| Crystal | Space group | Case | Method | Remark | Result | measured |
|---|---|---|---|---|---|---|
| HfWCN | R3m | at 10 GPa | DFT (PBE) | - | volume 10.9 Å³/atom | - |
| Co2InSb | P21 | - | PET-OMat-S (machine-learned potential) | - | volume 16.5 Å³/atom | - |
| hcp Re | P63/mmc | at 10 GPa | DFT (PBE) | - | density of states within about 0.2 eV of the Fermi level 0.844 states/eV per atom; mean Fermi velocity 5.536 10⁵ m/s | - |
| WVS2Se2 | P-6m2 | in the unit cell of WMoS2Se2 | PBE+D3(BJ) | - | magnetic moment 0.14 μB/atom | - |
| FeWN2 | P-6m2 | +2.25% shear strain between [11-20] and [0001] | DFT (PBEsol) | - | magnetic moment 0.00 μB/atom | - |
| GaInTe$_2$ | - | 2D sheet | HSE06@PBE | - | calculated band gap 1.79 eV | - |
| Cd$_3$HgS$_2$Se$_2$ | #156 | biaxial ε$_∥$ = +2%, (0001) plane | DFT (PBEsol) | - | lattice constant a 4.310 Å; lattice constant c 13.54 Å; density 5.792 g/cm³; mean distance to the nearest neighbour 2.587 Å; shortest distance from Hg to its first shell of neighbours 2.568 Å; longest distance from Hg to its first shell of neighbours 2.592 Å | - |
| KScZn2F8 | Cm | - | PET-MAD-S 1.6 (machine-learned potential) | - | volume 13.3 Å³/atom | - |
| Bi5SbSe3Te3 | P3m1 | - | r2SCAN+rVV10 | - | volume 32.0 Å³/atom | - |
| CrVS4 | P2/m | -4.5% biaxial strain in the (001) plane, other dimensions held | PBE+D3(BJ) | - | mean distance to the nearest neighbour 2.281 Å; shortest distance from V to its first shell of neighbours 2.290 Å; longest distance from V to its first shell of neighbours 2.300 Å | - |
| Ag3Au3Sn2 | P-6m2 | - | optB86b-vdW | doubtful: it includes the strain energy of another functional's geometry | formation energy -0.07 eV/atom | - |
| SnGeTe2 | Cm | - | HSE06@PBE | - | calculated band gap 0.46 eV | - |
| MgZn3O4 | Pm | +2.25% shear strain between [001] and [100] | PBE0@PBE | - | calculated smallest direct gap 3.844 eV | MgZn3O4 (alloy, P63mc): band gap = 3.83 eV (film, optical absorption) |
| In6P3As2Sb | P3m1 | -1.5% biaxial strain in the (0001) plane, other dimensions held | PW91 | - | calculated band gap 0.00 eV | - |
| Al$_5$InN$_5$Sb | #156 | - | optB88-vdW | - | density of states within about 0.4 eV of the Fermi level 0.127 states/eV per atom | - |
| TlGaY | #189 | - | SevenNet-l3i5 (machine-learned potential) | - | volume 24.1 Å³/atom | - |
| B3 BeS | - | +1.5% uniaxial deformation along [001] | DFT-LDA | - | volume 13.9 Å³/atom | - |
| IrCS$_4$ | #14 | -1.5% uniaxial deformation along [100] | DFT (PBEsol) | - | density of states within about 0.4 eV of the Fermi level 0.134 states/eV per atom; energy relative to the unstrained cell 1.758 meV/atom; uniaxial stress, positive in tension -2.038 GPa | - |
| W2MoReS8 | P-6m2 | -1% biaxial strain in the (0001) plane | PBE+D3(BJ) | - | lattice constant a 3.117 Å; lattice constant c 24.20 Å; density 7.389 g/cm³; mean distance to the nearest neighbour 2.399 Å; shortest distance from S to its first shell of neighbours 2.393 Å; longest distance from S to its first shell of neighbours 2.402 Å | - |
| Sn$_2$Cu$_3$Pd$_3$ | #25 | - | DFT (PBEsol) | - | formation energy -0.30 eV/atom | - |
| Tl$_2$KAsO$_4$ | #121 | - | r2SCAN meta-GGA | - | electron effective mass 0.51 m_e | - |
| TiSi$_5$N$_8$ | #82 | P = 3 GPa | HSE06 hybrid DFT | - | calculated smallest direct gap 4.298 eV | - |
| Ruddlesden-Popper HfSr$_2$O$_4$ | #139 | - | DFT (PBE) | - | lattice constant a 4.115 Å; lattice constant c 12.83 Å; density 6.388 g/cm³; mean distance to the nearest neighbour 2.173 Å; shortest distance from Sr to its first shell of neighbours 2.417 Å; longest distance from Sr to its first shell of neighbours 2.417 Å | - |
| Ni$_2$CoMn | #160 | - | MEAM (force field) | - | elastic constant C11 277.8 GPa; elastic constant C12 151.8 GPa; elastic constant C13 92.68 GPa; elastic constant C33 350.0 GPa; elastic constant C44 14.59 GPa | - |
| Ni$_2$Mn$_2$N | #65 | P = 3 GPa | DFT (PBE) | - | lattice constant a 6.041 Å; lattice constant b 6.352 Å; lattice constant c 2.747 Å; density 7.602 g/cm³; mean distance to the nearest neighbour 1.924 Å; shortest distance from Ni to its first shell of neighbours 1.922 Å | - |
| NbVCB | #160 | +1% uniaxial deformation along [0001] | DFT (PBE) | - | lattice constant a 3.102 Å; lattice constant c 15.34 Å; density 6.495 g/cm³; mean distance to the nearest neighbour 2.166 Å; shortest distance from C to its first shell of neighbours 2.135 Å; longest distance from C to its first shell of neighbours 2.218 Å | - |
| ZrHfO$_4$ | #166 | P = 1.5 GPa | DFT (PBEsol) | without LO-TO splitting | highest zone-center phonon 594 cm-1 | - |
| TaScO$_4$ | #60 | cell parameters taken from AlTaO$_4$ | DFT (PBE) | - | electron effective mass 0.89 m_e | - |
| trigonal Se | P3221 | -1.2% biaxial strain in the (10-10) plane | PBE+D3(BJ) | - | energy relative to the unstrained cell 1.493 meV/atom; mean in-plane stress, positive in tension -0.788 GPa | - |
| brizziite (NaSbO$_3$) | - | - | CHGNet 0.3.0 (machine-learned potential) | - | elastic constant C44 16.27 GPa; Poisson's ratio (Hill average) 0.322; longitudinal speed of sound in a polycrystal 4.481 km/s; transverse speed of sound in a polycrystal 2.298 km/s; elastic Debye temperature 321.2 K | - |
| Ga2Al3P5 | I-4m2 | at 1.5 GPa | DFT (PBE) | - | change in volume -1.776 % | - |
| Ga$_3$InAs$_4$ | #8 | biaxial ε$_∥$ = +1.6%, (100) plane | DFT (PBE) | - | calculated band gap 0.00 eV | In0.25Ga0.75As (alloy, F-43m): band gap = 1.18 eV (film, strained on GaAs, optical measurement) |